Formula  Symmetry  Case  Theory  Remark  Result  measured
α-TiO  -  -  r²SCAN+U  -  volume 11 A^3/atom  volume = 10.80 Å³/atom (diffraction)
FePb2Sb  P4/nmm  -  r²SCAN+rVV10  -  volume 26 A^3/atom  -
BiPtRhIrO6  P2/m  -  r²SCAN  -  formation enthalpy -0.9 eV per atom  -
calcium magnesium palladium silicide Ca4MgPdSi2  I4/mcm  -  r²SCAN  -  relative excess of the density of states just below the Fermi level over that just above -62 %; min(DOS just below E_F, DOS just above E_F) 0.10 per eV per atom  -
zinc carbide Zn2C  Pn-3m  -  r²SCAN+rVV10  -  volume 15 A^3/atom  -
aluminum fluoride AlF3  P42/m  -  HSE06  -  calculated VBM–CBM gap 9.4 eV  AlF3 (R-3c): band gap = 11.0 eV (approximate value)
rock-salt SnSe  -  -  r²SCAN+rVV10  -  volume 27 A^3/atom  volume = 27.27 Å³/atom (diffraction)
actinium silver sulfide AcAgS2  R-3m  -  r²SCAN+rVV10  -  formation enthalpy -1.5 eV per atom  -
copper cobalt scandium oxide CuCoSc2O5  P3m1  -  r²SCAN+U+rVV10  -  ρ 4.64 g/cm3; energy above the convex hull of competing phases 125 meV atom⁻¹  -
cobalt germanide Co3Ge  Cmcm  -  r²SCAN  -  largest site-resolved magnetic moment 1.98 μB; magnetization 1.08 T; abs((N_↑ − N_↓)/(N_↑ + N_↓)) at E_F 33 %; energy advantage of parallel spin alignment over the best alternative arrangement 40 meV per magnetic atom  -
BiFe2SbO6  Cm  -  r²SCAN+U  -  formation enthalpy -1.5 eV per atom  -
CuZnGaS3  C2221  temperature: 300, carriers: electrons, doping: 19  r²SCAN  -  longitudinal (P-wave) modulus fed into AMSET 134 GPa  -
TiSn2As4  I-4  -  r²SCAN+rVV10  -  calculated smallest valence-to-conduction band separation at the same k-point 0.49 eV  -
Ti2NbSn  P42/mmc  (102) surface  r²SCAN  -  vacuum work function 4.0 eV  -
BiZn2Mn2GaTe4  R3m  -  r²SCAN+rVV10  -  ρ 5.72 g/cm3; energy above the convex hull of competing phases 45 meV atom⁻¹; E_coh per atom 2.99 eV per atom  -
Li6Mg6GaAlP8  F-43m  -  r²SCAN  -  ion-clamped dielectric constant (r²SCAN) 6.44  -
Fe-Co-Ni compound Fe4Co3Ni  P2/m  -  r²SCAN  -  largest site-resolved magnetic moment 3.11 μB; magnetization 2.33 T; abs((N_↑ − N_↓)/(N_↑ + N_↓)) at E_F 34 %; energy advantage of parallel spin alignment over the best alternative arrangement 25 meV per magnetic atom  -
La-Au-Sn compound La2Au3Sn  Pmm2  -  r²SCAN  -  net spin moment 0.0 μ_B/atom  -
VSbO4Se  P4/nmm  -  r²SCAN+U+rVV10  the magnetic order is undecided  net spin moment 0.0 μ_B/atom  -
manganese molybdenum fluoride Mn2MoF7  C2221  -  HSE06  -  formation enthalpy -2.7 eV per atom  -
vanadium iron phosphide VFeP  Pnma  (013) face  r²SCAN  -  vacuum work function 4.3 eV  -
nickel gold sulfide NiAu4S3  C2  -  r²SCAN+rVV10  -  largest site-resolved magnetic moment 1.22 μB; magnetization 0.00 T; abs((N_↑ − N_↓)/(N_↑ + N_↓)) at E_F 0.00 %; energy advantage of parallel spin alignment over the best alternative arrangement -101 meV per magnetic atom  -
aluminum hafnium selenide Al2HfSe5  R3m  -  r²SCAN+rVV10  -  ρ 5.46 g/cm3; energy above the convex hull of competing phases 17 meV atom⁻¹; E_coh per atom 4.65 eV per atom; density of states at the Fermi level 0.04 per eV per atom  -
strontium technetium oxide Sr2Tc3O8  Cmmm  (10-1) face  r²SCAN  may be polar  γ_surf 1.4 J m-2  -
scandium germanide Sc5Ge2  R-3m  -  r²SCAN  -  net spin moment 0.7 μ_B/atom  -
magnesium nickel oxide MgNi3O6  Cmmm  -  r²SCAN  -  ρ 5.40 g/cm3; energy above the convex hull of competing phases 42 meV atom⁻¹; E_coh per atom 4.63 eV per atom  -
SrMn3HfN5  Cmcm  -  r²SCAN  -  largest site-resolved magnetic moment 3.20 μB; energy advantage of parallel spin alignment over the best alternative arrangement -195.7 meV per magnetic atom  -
copper gold telluride CuAu3Te4  P-43m  -  r²SCAN+rVV10  -  ρ 8.63 g/cm3; E_coh per atom 3.16 eV per atom; density of states at the Fermi level 0.702 per eV per atom  -
Ta-Pt-Sn compound Ta2PtSn3  P-4m2  -  r²SCAN  -  ρ 12.22 g/cm3; energy above the convex hull of competing phases 408 meV atom⁻¹; E_coh per atom 5.11 eV per atom; density of states at the Fermi level 0.79 per eV per atom  -
B34O9S28  R3  -  HSE06  -  calculated smallest valence-to-conduction band separation at the same k-point 3.63 eV  -
tantalum rhodium silicide TaRh3Si  P2/m  -  r²SCAN  -  formation enthalpy -0.7 eV per atom  -
CuSiO3  P-1  -  r²SCAN+U  -  ρ 4.14 g/cm3; energy above the convex hull of competing phases 42 meV atom⁻¹  -